Simulation summary

According to DFT (PBE), ZrPtSi$_2$ (Pmma) has an electronic DOS in a window of about ±0.4 eV centered on the Fermi energy of 0.518 states/eV per atom.
According to MACE-MPA-0 (machine-learned potential), RuCoGeSi (P21) has a bulk modulus K of 188 GPa.
At the rVV10 level, In2SeS (R3m) shows an electron effective mass m* of 0.08 mₑ.
According to HSE06 hybrid DFT, hexagonal LaCl$_3$(0001) surface (10.8-Å-thick slab) has a calculated minimum direct band gap of 5.720 eV. Experimentally, bulk LaCl3 (P63/m) has a band gap of 7.0 eV.
According to DFT (PBEsol), a two-dimensional (2D) nanosheet of Bi$_3$SbTe$_6$ has an electron affinity χ of 4.39 eV.
At the DFT (PBEsol) level, Zn$_2$SSe (P$\bar{4}$m2) (-0.8% biaxial strain in the (001) plane) shows an a of 3.857 Å and a unit-cell edge length c of 5.550 Å.
At the r2SCAN+D3(BJ) level, a (100) slab of MgZn$_2$Te$_3$ (slab thickness ca. 11 Å, Miller indices {110} referred to the underlying cubic lattice) shows a calculated bandgap energy of 2.35 eV.
At the PET-OMAD-S (machine-learned potential) level, B$_4$AlAs$_5$ (Imm2) shows a polycrystalline shear modulus in the Voigt-Reuss-Hill approximation of 81.68 GPa, an E$_{Hill}$ of 197.9 GPa, a max. Γ phonon freq. (computed cell) of 677.6 cm^-1, a ν$_{VRH}$ of 0.211, a Vickers hardness (empirical model) of 12.33 GPa and a polycrystalline longitudinal sound velocity of 6.777 km s⁻¹.
At the PBE0 level, HgZnSSe (P3m1) shows a calculated largest gap near E$_F$ of 2.160 eV and a calculated energy gap between occupied and unoccupied states of 2.160 eV.
According to MS2, a sheet of Hf2VSe6 (remark: doubtful: it includes the strain energy of another functional's geometry) has a ΔH$_f$ of -1.12 eV/atom.
At the DFT (PBEsol) level, t-Te(10$\bar{1}$1) surface (8.4-Å-thick slab) shows an E$_{surf}$ of 0.61 J m-2.
At the HSE06@PBE level, chalcopyrite CdGeP$_2$(110) surface (I$\bar{4}$2d) (6.1-Å-thick slab) shows a calculated minimum direct band gap of 1.271 eV. In experiments on bulk CdGeP2 (I-42d), the band gap is 1.8 eV (0 K).
According to DFT (PBEsol), Rb3Ge3BrCl2I6 (Cm) has a hole eff. mass (directional harmonic avg.) of 0.062 mₑ.
At the HSEsol level, a sheet of ZrAsBr (P3m1) (1 layer) (remark: doubtful) shows an E$_{vac}$ − E$_{VBM}$ of 5.72 eV.
According to DFT (PBEsol), nitrogen on the sulfur site (N$_{\mathrm{S}}$) in Zn$_6$SSe$_5$ (P3m1) (1-in-4 replacement) has an a of 3.911 Å, a unit-cell edge length c of 19.38 Å, a mean dopant-site bond length (CN = 4) of 1.975 Å and a per-atom volume change ΔV/V$_0$ of -2.023 %.
At the SevenNet-l3i5 (machine-learned potential) level, YScO3 (R3c) shows a cell volume per atom of 13.2 Å^3/atom.
According to DFT (PBEsol), Ag$_2$CO$_3$(001) surface (P2$_1$/m) (9.8-Å-thick slab) has an E$_{vac}$ − E$_{VBM}$ of 6.15 eV.
At the TPSS level, rutile TiO$_2$(001) surface (P4$_2$/mnm) (7.4-Å-thick slab) (remark: doubtful: it includes the strain energy of another functional's geometry) shows an E$_{surf}$ of 1.72 J m-2. Experimentally, TiO2 (rutile, P42/mnm) has a mean surface energy of 2.2 J/m² (calorimetry).
At the PET-OMat-S (machine-learned potential) level, bismuth on the magnesium site (Bi$_{\mathrm{Mg}}$) (site 2 of 2) in Mg$_2$GeSiO$_6$ (R3) (1-in-8 replacement) shows a ΔE$_{sub}$ of 6.83 eV.
According to DFT (PBE), TiPt2Se6 (P-3m1) has an electronic DOS in a window of about ±0.4 eV centered on the Fermi energy of 0.289 states/eV per atom.
At the B3LYP level, indium on the manganese site (In$_{\mathrm{Mn}}$) in MnHfO$_3$ (R3c) (1-in-8 replacement) shows a calculated largest gap near E$_F$ of 2.013 eV, a calculated energy gap between occupied and unoccupied states of 1.340 eV, a cell spin magnetic moment of 4 μ_B and a largest local spin magnetic moment μ$_{spin}$ of 4.053 μ_B.
At the MACE-MPA-0 (machine-learned potential) level, neutral interstitial fluorine (F$_{\mathrm{i}}$) in rutile MgF$_2$ (Mg-rich chemical potentials, 24 atoms per supercell, biaxial ε$_∥$ = -2.4% in (001)) shows a formation energy of 6.98 eV.
At the AM05 level, Ta substituting for Ti in TiWSi4 (F222) (1 in 6) shows an electronic DOS in a window of about ±0.4 eV centered on the Fermi energy of 0.353 states/eV per atom.
According to DFT (PBEsol), fluorine on the oxygen site (F$_{\mathrm{O}}$) in CaPd$_3$O$_4$ (Pm$\bar{3}$n) (1-in-16 replacement) has an electronic DOS in a window of about ±0.4 eV centered on the Fermi energy of 0.225 states/eV per atom.